Calculated properties

BEEF-vdW run on HfSn2S5Se (P3m1) (remark: doubtful: it relaxed to a cell whose proportions differ from the given one's by over 8%) finished: enthalpy of formation = -0.79 eV per atom
AM05 run on LuPt (Cmcm) finished: average DOS within approximately ±0.2 eV of the Fermi level = 0.624 states/eV per atom, average Fermi velocity = 5.094 10⁵ m/s
PET-OMat-S (machine-learned potential) run on Ti2Mo2C3 (C2/m), +0.75% biaxial strain in the (001) plane finished: volume = 11.5 Å³/atom
DFT (PBEsol) run on HfVW2 (F-43m) finished: c44 = 66.15 GPa, direction-averaged Drude plasma frequency = 7.491 eV, ρ × λ (directional average) = 5.042 10⁻¹⁶ Ω m², isotropic Poisson ratio (VRH) = 0.351, v_L (polycrystal) = 4.548 km/s, polycrystalline shear wave velocity = 2.181 km/s
Hartree-Fock run on gallium sesquiselenide (Ga2Se3) (Cm) finished: volume = 31.0 Å³/atom; vs measured: Ga2Se3 (Cc): volume 24.56 Å³/atom (diffraction)
HLE17 run on Lu4S4TeSe (C2/m) finished: electron band mass = 0.44 m_e
DFT (PBEsol) run on WAl (Pm-3m) finished: enthalpy of formation = 0.34 eV per atom
MACE-MPA-0 (machine-learned potential) run on Rh5InAl4 (P4/mmm) finished: compression modulus = 181 GPa